OTeTi in P3m1, trigonal was studied in MACE-MPA-0 (machine-learned potential), where its volume equals 20 Å³/atom.
Within GGA-PBE, CsCl-type AlRu (+0.5% (111) biaxial strain) is found to have a volume of 14 Å³/atom. Measurements on unstrained AlRu (Pm-3m) find a volume of 13.39 Å³/atom (diffraction).
Ag2ClF in P4/mmm, tetragonal was studied in GGA-PBE, where its volume equals 19 Å³/atom.
ordered CdS0.8Te0.2 in I-4m2, tetragonal was studied in GGA-PBEsol, where its volume equals 27 Å³/atom.
IrRu in P4/mmm, tetragonal (+1.5% (001) biaxial strain) was studied in PW91, where its volume equals 14 Å³/atom.
Within PET-MAD-S 1.6+D3(BJ) (machine-learned potential), InGaZnO4 in R3m is found to have a volume of 12 Å³/atom.
CdHgSeTe in R3m (-0.5% uniaxial strain along [0001]) was studied in Stillinger-Weber (force field), where its volume equals 31 Å³/atom.
GaN8ScY6 in C2/m, monoclinic (+1.5% [010] uniaxial strain) was studied in PET-OMat-S+D3(BJ) (machine-learned potential), where its volume equals 14 Å³/atom.
β-Fe2O5P (-1% (001) biaxial strain) was studied in GGA-PBEsol, where its volume equals 11 Å³/atom. As measured, unstrained Fe2O5P (I41/amd) has a volume of 11.08 Å³/atom (293 K, diffraction).
ordered Hg0.25Zn0.75Te in P3m1, trigonal (+1.5% (11-20) biaxial strain) was studied in Stillinger-Weber (force field), where its volume equals 30 Å³/atom.
Within r2SCAN+rVV10, CoCuAl2 in P4/mmm is found to have a volume of 12 Å³/atom.
Within r2SCAN+rVV10, NbNiS4 in P-6m2, hexagonal is found to have a volume of 18 Å³/atom.
C2SiTi in P6_3mc, hexagonal (-3% [0001] uniaxial strain) was studied in GGA-PBE, where its volume equals 12 Å³/atom.
Within r2SCAN+D3(BJ), MgSn5O6 in Pm (at 2.5 GPa) is found to have a volume of 17 Å³/atom.
Within LDA, CMo in P6_3mc, hexagonal is found to have a volume of 11 Å³/atom.
Within GGA-PBE, CdHgSSe in P3m1, trigonal is found to have a volume of 28 Å³/atom.
Within RPBE, cubic ClCsO4 in F-43m, cubic is found to have a volume of 25 Å³/atom. Experimentally, it has a volume of 21.01 Å³/atom (diffraction).
Ga2NP in R3m was studied in GGA-PBE, where its volume equals 16 Å³/atom.
AsGa3InN3 in P3m1, trigonal was studied in PET-OMAD-S (machine-learned potential), where its volume equals 15 Å³/atom.
Within MACE-MPA-0 (machine-learned potential), Ag3Al2Co3 in Fmmm, orthorhombic is found to have a volume of 14 Å³/atom.
Within GGA-PBEsol, LaO3Sc in C2/m, monoclinic is found to have a volume of 16 Å³/atom. Experiment gives LaO3Sc (Pnma) a volume of 13.31 Å³/atom (diffraction).
Within CHGNet 0.3.0 (machine-learned potential), CaGeO6Ti2 in Fm-3m, cubic is found to have a volume of 12 Å³/atom.
Within MACE-MPA-0 (machine-learned potential), Co4Fe3Pt in Cmmm, orthorhombic (+1.2% [001] uniaxial strain) is found to have a volume of 12 Å³/atom.
InGa2AlSb4 in R3m (-3% uniaxial strain along [0001]) was studied in r²SCAN, where its volume equals 30 Å³/atom.